Simulation summary

At the r²SCAN+rVV10 level, wurtzite ZnO ((0001) film at -3% biaxial strain) (remark: not checked against measurements) shows a lattice constant a of 3.129 Å and a lattice constant c of 5.355 Å.

At the LDA level, polar orthorhombic (Pca21) ZrO2 with Cd on 3.12% of the cation sites and compensating vacancies on 1.56% of the O sites (relaxed lattice parameters and positions (zero stress), one Zr31CdO63 SQS, no configurational averaging) (remark: not checked against measurements) shows a lattice constant a of 5.213 Å, a lattice constant b of 5.017 Å and a lattice constant c of 5.049 Å.

At the LDA level, the perovskite compound SrTiO3 (epitaxial (111) film, -2% in-plane biaxial strain, P-1 symmetry, axes apc ≤ bpc ≤ cpc) (remark: not checked against measurements) shows a lattice constant a of 3.810 Å, a lattice constant b of 3.824 Å, a lattice constant c of 3.833 Å, a volume per formula unit of 55.80 Å³, a mean bond angle at the anions that join octahedra of 168.7 degrees and a largest deviation of a cell angle from 90° of 1.5 degrees.

According to LDA, wurtzite GaN with compensating vacancies on 2.08% of the cation sites and compensating vacancies on 2.08% of the N sites (stress-free, Ga47N47 cell) has a lattice constant a of 3.160 Å and a lattice constant c of 5.152 Å.

According to r²SCAN, ZrNiAl intermetallic in P-62m has a lattice constant a of 6.865 Å and a lattice constant c of 3.494 Å. Experimentally, ZrNiAl (P-62m) has a = 6.915 Å (X-ray diffraction).

At the PBEsol level, a rutile TiO2/HfO2 (110) superlattice (3/1 cation-layer repeat, stress σ = 0, SG Pm, ideal rutile axes, a ≤ b) (remark: not checked against measurements; the rutile cell can't hold a distortion that may lower it) shows a lattice constant a of 4.681 Å, a lattice constant b of 4.681 Å, a lattice constant c of 3.027 Å, a volume per formula unit of 33.16 Å³ and a largest deviation of a cell angle from 90° of 1.5 degrees.

According to r²SCAN, sodium thallide (NaTl) in Cmcm (lattice constants ordered c < b < a) has a lattice constant a of 9.579 Å, a lattice constant b of 7.944 Å and a lattice constant c of 6.184 Å.

According to r²SCAN, ZrNi4Zn intermetallic in F-43m has a lattice constant a of 6.711 Å. Measurements on it find a = 6.792 Å (powder, X-ray diffraction).

According to PBEsol, GaN, layered hexagonal, buckling suppressed by constraint, cation-site dopants Ca (16.7%) and Zr (16.7%) (relaxed lattice parameters and positions (zero stress), one Ga32Ca8Zr8N48 SQS, no configurational averaging) (remark: not checked against measurements) has a lattice constant a of 3.504 Å and a lattice constant c of 4.672 Å.

According to PBEsol, rock salt Al0.67Sc0.33N with Mg on 4.17% of the cation sites and O on 4.17% of the anion sites (stress-free, one quasi-random Al30Sc16Mg2N46O2 cell) (remark: not checked against measurements) has a lattice constant a of 4.221 Å.

At the PBEsol level, the perovskite compound SrTiO3 (coherent epitaxial (110) film on SrMoO3 substrate, space group P1, axes apc ≤ bpc) (remark: not checked against measurements) shows a lattice constant a of 3.903 Å, a lattice constant b of 3.905 Å, a lattice constant c of 3.951 Å, a volume per formula unit of 60.21 Å³, a mean bond angle at the anions that join octahedra of 169.8 degrees and a largest deviation of a cell angle from 90° of 1.4 degrees.

According to PBEsol, polar orthorhombic (Pca21) HfO2 ((101) film at +3% biaxial strain) (remark: not checked against measurements) has a lattice constant a of 5.250 Å, a lattice constant b of 5.168 Å and a lattice constant c of 5.053 Å.